First-principles data

Formula, Symmetry, Method, Result, experimental value
monoclinic Tl2PaPuS4, "P2/m, #10", HSE06, calculated direct gap Eg^dir 0.37 eV, -
CsSr2UO5, Immm, HSE06, calculated direct gap Eg^dir 3.75 eV, -
monoclinic K2HfCl2F4, "C2/m, #12", HSE06, calculated direct gap Eg^dir 7.36 eV; bandgap calculated with spin–orbit coupling (SOC) 7.29 eV; calculated minimum vertical band gap in the presence of SOC 7.29 eV, -
inverse spinel MgGa2O4, "Imma, #74", HSE06, calculated direct gap Eg^dir 4.55 eV; bandgap calculated with spin–orbit coupling (SOC) 4.55 eV, -
Ba8As5Cl, I-4, HSE06, calculated direct gap Eg^dir 1.66 eV; bandgap calculated with spin–orbit coupling (SOC) 1.59 eV, -
Tl2GeIBrCl2, I4mm, r2SCAN+rVV10, calculated direct gap Eg^dir 1.51 eV; bandgap calculated with spin–orbit coupling (SOC) 1.46 eV, -
tetragonal GdPuMn2As2O2, "P4mm, #99", HSE06, calculated direct gap Eg^dir 1.36 eV, -
monoclinic KGeF3, "P21/m, #11", HSE06, calculated direct gap Eg^dir 4.91 eV; bandgap calculated with spin–orbit coupling (SOC) 4.81 eV, -
rhombohedral BaPbIn2Br6, "R3, #146", HSE06, calculated direct gap Eg^dir 2.81 eV; bandgap calculated with spin–orbit coupling (SOC) 2.51 eV; calculated minimum vertical band gap in the presence of SOC 2.53 eV, -
Ra2YPuO6, Fm-3m, HSE06, calculated direct gap Eg^dir 3.09 eV, -
tetragonal TlAg2AlSe4, "I-4, #82", HSE06, calculated direct gap Eg^dir 1.02 eV; bandgap calculated with spin–orbit coupling (SOC) 0.95 eV; calculated minimum vertical band gap in the presence of SOC 0.95 eV, -
K3AuBr2, I4/mmm, HSE06, calculated direct gap Eg^dir 3.60 eV; bandgap calculated with spin–orbit coupling (SOC) 3.44 eV; calculated minimum vertical band gap in the presence of SOC 3.53 eV, -
rhombohedral GdSiO, "R-3m, #166", HSE06, calculated direct gap Eg^dir 1.36 eV, -
orthorhombic Rb2TlCl3, "Immm, #71", HSE06, calculated direct gap Eg^dir 4.99 eV; bandgap calculated with spin–orbit coupling (SOC) 4.46 eV; calculated minimum vertical band gap in the presence of SOC 4.54 eV, -
rhombohedral B6C, "R-3m, #166", HSE06, calculated direct gap Eg^dir 0.17 eV; bandgap calculated with spin–orbit coupling (SOC) 0.13 eV; calculated minimum vertical band gap in the presence of SOC 0.17 eV, -
Rb2AgCuF8, Immm, HSE06, calculated direct gap Eg^dir 3.85 eV; bandgap calculated with spin–orbit coupling (SOC) 3.83 eV, -
orthorhombic Ba2BiFeO5, "Cmc21, #36", HSE06, calculated direct gap Eg^dir 3.49 eV; bandgap calculated with spin–orbit coupling (SOC) 3.28 eV, -
monoclinic UCl2F2, "C2/m, #12", r2SCAN+rVV10, calculated direct gap Eg^dir 1.32 eV; bandgap calculated with spin–orbit coupling (SOC) 1.09 eV, -
CsTlIn2Br8, I-4, HSE06, calculated direct gap Eg^dir 4.17 eV; bandgap calculated with spin–orbit coupling (SOC) 3.90 eV; calculated minimum vertical band gap in the presence of SOC 3.98 eV, -
monoclinic LiFeF3, "P21/m, #11", HSE06, calculated direct gap Eg^dir 3.74 eV, -
cubic ordered Na0.25Li0.75NbO3, "Im-3, #204", HSE06, calculated direct gap Eg^dir 3.87 eV; bandgap calculated with spin–orbit coupling (SOC) 3.81 eV, -
cubic K2SiF6, "Fm-3m, #225", HSE06, calculated direct gap Eg^dir 9.91 eV; bandgap calculated with spin–orbit coupling (SOC) 9.90 eV, "optical gap 9.6 eV (powder, 7.3 K, exciton peak in synchrotron VUV luminescence excitation spectrum)"
Rb2SrCaCl6, P21/c, HSE06, calculated direct gap Eg^dir 6.90 eV; bandgap calculated with spin–orbit coupling (SOC) 6.87 eV, -
BeSiO3, Ibam, HSE06, calculated direct gap Eg^dir 7.73 eV; bandgap calculated with spin–orbit coupling (SOC) 7.55 eV, -